Simulation summary

* Ba6N2AsP [Fm-3m]: r²SCAN calculated band-gap energy 0.23 eV
* Ge4S2TeSe [Pm]: HSE calculated band-gap energy 1.22 eV
* sodium antimonate (NaSbO3) [Pm-3m]: LDA calculated band-gap energy 0.00 eV; vs observed: NaSbO3 (ilmenite, R-3): band gap = 3.6 eV
* HInO2 [Pmn2_1], (100) surface, 16.7 Å slab: HSE06@PBE calculated band-gap energy 3.08 eV; vs observed: HInO2 (Pmn21): optical gap = 3.7 eV (at an unstated temperature, by diffuse reflectance, on a powder)
* MgZnO2, film, in (110) orientation,, around 8 Å thick, {100} surface in the parent cubic setting, substitutional Be on the outermost Zn sites: GGA-PBEsol calculated band-gap energy 2.55 eV
* lonsdaleite germanium, (0001) surface, H-capped slab of thickness 13.4 Å: HSE calculated band-gap energy 0.62 eV
* AuCdSb [F-43m]: SCAN calculated band-gap energy 0.00 eV
* alpha-cristobalite SiO2 [P41212], (100) surface, 7.6 Å film: PBE0@PBE calculated band-gap energy 8.28 eV; vs observed: bulk SiO2 (quartz, P3121): band gap = 9.0 eV (approximate)
* CsRbF2 [R-3m], (11-20) surface, 4.2 Å slab: HSE06@PBE calculated band-gap energy 6.32 eV
* InGa3P2As2 [Cm], (010) surface, 8.0 Å film: HSE06@PBE calculated band-gap energy 1.76 eV
* ScAgGe [P-62m]: rev-vdW-DF2 calculated band-gap energy 0.00 eV
* Cs4SnPbCl12 [P4/mmm]: HSE calculated band-gap energy 2.84 eV
* CoCuAl2, film, in (110) orientation,, ~10 Å thick, outermost Al replaced by In: r²SCAN calculated band-gap energy 0.00 eV
* GaAlN2 [P3m1], (11-20) surface, 4.7 Å slab: GGA-PBEsol calculated band-gap energy 1.60 eV
* wulfenite (PbMoO4) [I41/a]: WC calculated band-gap energy 2.45 eV
* GaAlNAs [P3m1]: HSEsol calculated band-gap energy 0.00 eV
* β-sodium disulfide [P6_3/mmc]: HSE06@PBE calculated band-gap energy 2.26 eV
* Cu2ZnSnSTeSe2 [P1]: LDA (remark: doubtful: the gap is so narrow that the bands may be crossed or inverted) calculated band-gap energy 0.02 eV
* ilmenite-type magnesium metagermanate [R-3], (11-20) surface, 9.8 Å slab: HSE06@PBE calculated band-gap energy 4.53 eV; vs observed: bulk MgGeO3 (Pbca): optical gap = 5.68 eV (polycrystal, 295 K, diffuse reflectance)
* MnFe2Ni3 [P2/m], (001) surface, 6.1 Å slab: WC calculated band-gap energy 0.00 eV
* MgZnSe2 [P3m1], (11-20) surface, 8.2 Å slab: LDA calculated band-gap energy 2.31 eV
* LiAg2In2 [R-3m]: r²SCAN calculated band-gap energy 0.00 eV
* In2GaAs3, film, in (11-20) orientation,, around 11 Å thick, {110} surface in the parent cubic setting, substitutional P on the outermost As sites: HSE06@PBE calculated band-gap energy 1.17 eV
* Rb2ClBr [P4/mmm], (110) surface, 8.7 Å film: r²SCAN calculated band-gap energy 4.59 eV
* InYAl2N4 [P3m1], (11-20) surface, 5.1 Å slab: PBE0@PBE calculated band-gap energy 2.50 eV
* Ag3SnP7 [P2_1/m], (010) surface, 5.5 Å slab: r2SCAN+D3(BJ) calculated band-gap energy 0.00 eV
* Sc2AlGaO6 [R3]: r2SCAN0 calculated band-gap energy 7.33 eV
* Sc2InGaO6 [P-3m1], (10-10) surface, 5.8 Å film: rSCAN calculated band-gap energy 1.82 eV
* Zn2STe [R3m], (11-20) surface, 6.1 Å slab: GGA-PBEsol calculated band-gap energy 1.71 eV; vs observed: bulk ZnS0.5Te0.5 (alloy): band gap = 2.36 eV
* silicon nitride (Si3N4), film, in (0001) orientation,, ~7 Å thick, outermost N replaced by P: HSE06@PBE calculated band-gap energy 2.81 eV
* BiSbTe3 [R3m], 2D slab, 3L: HSE06@PBE calculated band-gap energy 0.56 eV
* NaAgClBr [R3m]: LDA calculated band-gap energy 1.91 eV